Simulation summary

When BaRu2B2 in I4/mmm is calculated with r2SCAN, the calculated band-gap energy is 0.00 eV.
When Cs₂TaNiTe₄ in No. 15 is calculated with r2SCAN+rVV10, the calculated band-gap energy is 0.48 eV.
We ran HSE06 on RbZn₄P₃ in No. 123 and found that its calculated band-gap energy is 0.98 eV.
We ran DD-RSH-CAM with spin-orbit coupling on Ag₂HfS₃ in No. 64 and found that its calculated band-gap energy is 2.13 eV.
We ran r2SCAN on CaPdPb in P-62m and found that its calculated band-gap energy is 0.00 eV.
When CaCdSb2 in Pnma is calculated with HSE06 with spin-orbit coupling, the calculated band-gap energy is 0.00 eV.
We ran r2SCAN on Bi₃RuO₇ in No. 20 and found that its calculated band-gap energy is 0.38 eV.
When Ti₇MoCo₁₆Ge₈ in No. 225 is calculated with r2SCAN, the calculated band-gap energy is 0.00 eV.
We ran HSE06 with spin-orbit coupling on Mg2Ge2As3P in C2 and found that its calculated band-gap energy is 1.73 eV.
When ZnIn₂SeS₃ in No. 10 is calculated with an optimally tuned hybrid with spin-orbit coupling, the calculated band-gap energy is 2.68 eV.
When LaNiGeH in No. 129 is calculated with r2SCAN, the calculated band-gap energy is 0.00 eV.
We ran r2SCAN on Cd2GeTe4 in I-4 and found that its calculated band-gap energy is 0.91 eV.
We ran r2SCANh on Ag₂CdGeS₄ in No. 31 and found that its calculated band-gap energy is 1.74 eV. In experiments on Ag2CdGeS4 (Pna21), the band gap is 2.32 eV (UV/vis/NIR diffuse reflectance).
We ran r2SCAN on YZr₄N₅ in No. 12 and found that its calculated band-gap energy is 0.00 eV.
We ran HSE06 on ZnNiGeO₄ in No. 91 and found that its calculated band-gap energy is 3.71 eV.
When Y2ZnSi3 in Fddd is calculated with r2SCAN, the calculated band-gap energy is 0.00 eV.